Experimentally, unstrained MgTa2O6 (tri-rutile, P42/mnm) has a = 4.719, c = 9.2 Å (powder, diffraction). At the DFT-HSE06 level, trirutile magnesium ditantalate (-3% [110] uniaxial strain) shows a unit-cell parameter a of 4.648 Å, a unit-cell edge length c of 9.283 Å, a crystallographic density Dx of 7.987 g/cc, an average nearest-neighbor distance of 1.976 Å, a minimum first-shell distance around Ta of 1.949 Å and a maximum first-shell bond length around tantalum of 1.990 Å. At the DFT-HSE06 level, rhombohedral Sc₄RhCo₂Mg (R3̄m) (remark: doubtful: a missing or small moment may come from starting with too little spin, or none) shows a density of electronic states g(E) within roughly 0.2 eV on either side of the Fermi level of 0.296 states/eV per atom. Experimentally, MoSe2 (P63/mmc) has an electron mass of 0.8 m_e (monolayer). At the HLE17 level, 3R-molybdenum(IV) selenide (+1% [0001] uniaxial strain) (remark: doubtful) shows an average electron effective mass of 0.77 mₑ. According to vdW-DF2, tetragonal CeSeF (P4/nmm) (same cell size and shape as CeSF) has a calculated energy gap of 0.00 eV. According to rVV10, monoclinic CrIBr₂ (C2) (magnetic moments reversed on every other (001) plane) has a magnetic moment per atom of 0.00 Bohr magnetons per atom. At the AM05 level, orthorhombic Zr₂N₂Te (Immm) (remark: doubtful: the gap is so narrow that the bands may be inverted) shows an average electron effective mass of 0.30 mₑ. At the PET-OMat-S (machine-learned potential) level, cubic Cs₂KSbF₆ (Fm3̄m) shows a V/N of 22.4 Å³ per atom. According to DFT-HSE06, rhombohedral PbZnSSe (R3m) (pressurized to 1 GPa) has a calculated smallest direct gap of 1.636 eV. At the DFT-HSE06 level, PbCd3S2Se2 (R3m) shows a calculated energy gap of 1.87 eV. At the BEEF-vdW level, monoclinic TiTa₂VS₈ (P2/m) shows a calculated energy gap of 0.00 eV. Experimentally, Cu4NiSi2S7 (C2) at ambient pressure has a volume of 17.69 Å³/atom (diffraction). At the DFT-r2SCAN level, monoclinic Cu₄NiSi₂S₇ (C2) (pressurized to 6 GPa) shows a V/N of 16.3 Å³ per atom. At the DFT-HSE06 level, Ti2Si2MoC5 (P3m1) (P3m1 order with 12% unlike pairs) shows a calculated energy gap of 0.00 eV.